Simulation summary

## monoclinic In2LiPSe2 (space group Cc)
hybrid DFT (HSE06) results
computed band-gap energy: 1.96 eV

## cubic AsNi7Si16(211) slab (space group Fm-3m), spin polarization neglected
DFT (r2SCAN) results
γ_surf: 0.98 J/m2

## monoclinic BN4Zr5 (space group C2/m)
DFT (r2SCAN) results
magnetic moment per atom: 0.00 μ_B/atom

## monoclinic BiCa2CrO6 (space group P21/c)
r²SCAN+rVV10 results
B0: 161 GPa

## monoclinic S2SeTa2 (space group P21/m)
DFT (r2SCAN) results
average volume per atom: 18.9 A^3/atom

## zinc-blende magnesium selenide, start: r²SCAN
GW (G₀W₀@r²SCAN) results
computed band-gap energy: 4.64 eV
experimental value: band gap 4.05 eV (zinc blende, 300 K)

## Na3AuGe4 (space group Pmmn)
hybrid DFT (HSE06) results
computed minimum direct band gap: 0.51 eV

## monoclinic AlMg8 (space group C2/m)
r²SCAN+rVV10 results
magnetic moment per atom: 0.00 μ_B/atom

## monoclinic S2SeZn3 (space group Cc)
r²SCAN+rVV10 results
mass density: 4.62 g/cm^3
energy above the convex hull of competing phases: 6 meV per atom
atomization energy per atom: 3.24 eV per atom

## Cd2GeSiP4 (space group I-4), interstitial O
r²SCAN, against HSE06's band edges results
energy of the defect's acceptor level (E_VBM = 0): 2.04 eV
depth ΔE of the deepest defect level from the closer of Ec and Ev: 0.05 eV

## orthorhombic AsNTi3(131) slab (space group Cmcm)
DFT (r2SCAN) results
work function: 3.80 eV

## monoclinic CuGaSe3Zn (space group Cm)
r²SCAN+rVV10 results
magnetic moment per atom: 0.00 μ_B/atom

## Nb4V2Si5 (space group Ibam), (101) surface
DFT (r2SCAN) results
γ_surf: 2.31 J/m2

## rhombohedral Mn3O6W (space group R3)
DFT (r2SCAN) results
max. atomic moment: 4.09 μB
saturation magnetic polarisation Js: 0.00 T
ferromagnetic stabilization energy relative to the lowest competing magnetic order: -64 meV per magnetic atom
experimental value: ordered moment 4.2 μB (Ni3TeO6-type, for Mn, 5 K, neutron powder diffraction)

## tetragonal Ir3Y5 (space group P4/ncc)
DFT (r2SCAN) results
ΔEf: -0.83 eV per atom

## monoclinic Al7O48RuY24 (space group Cm)
DFT (r2SCAN) results
B0: 151 GPa

## CrAu5 (space group Cmmm)
DFT (r2SCAN) results
max. atomic moment: 3.83 μB
saturation magnetic polarisation Js: 0.00 T
absolute value of the spin polarization at EF: 0.00 %
ferromagnetic stabilization energy relative to the lowest competing magnetic order: -30 meV per magnetic atom

## rhombohedral Nb6Zn7(11-26) slab (space group R-3m)
DFT (r2SCAN) results
work function: 4.20 eV

## tetragonal zirconium orthosilicate (space group I41/amd)
r²SCAN+rVV10 results
electron density-of-states effective mass: 10.79 m₀
hole density-of-states effective mass: 3.39 m₀
smallest splitting between the lowest and next conduction bands near the conduction band minimum: 0.00 eV
m*e along the lightest axis: 2.35 m₀
m*e along the heaviest axis: 11.02 m₀
energy separation between the CBM and the opposite-spin conduction band edge: 0.00 eV

## Sr16MgZn7P16 (space group P1)
HSEsol results
computed band-gap energy: 1.52 eV

## FeSi-type AlPd
DFT (LDA) results
average formation energy E_f for a vacancy set: 1.79 eV

## cubic AlN4Ti3 (space group Pm-3m), F in dilute solid solution
DFT (r2SCAN) results
heat of solution of fluorine on the nitrogen sublattice: -3.44 eV
heat of solution of fluorine on the nitrogen sublattice at the solubility limit: 1.58 eV
change in supercell volume on replacing one nitrogen atom with fluorine: 5.0 Å3

## β-CdP2 (space group P43212)
hybrid DFT (HSE06) results
computed minimum direct band gap: 2.31 eV
computed SOC-corrected band gap: 2.13 eV
mass density: 4.12 g/cm^3
energy above the convex hull of competing phases: -58 meV per atom
experimental value: band gap 2.02 eV (single crystal, 293 K); CdP2 (tetragonal): density 4.19 g/cm³

## orthorhombic Ag7Ca2 (space group Cmcm)
DFT (r2SCAN) results
B0: 71 GPa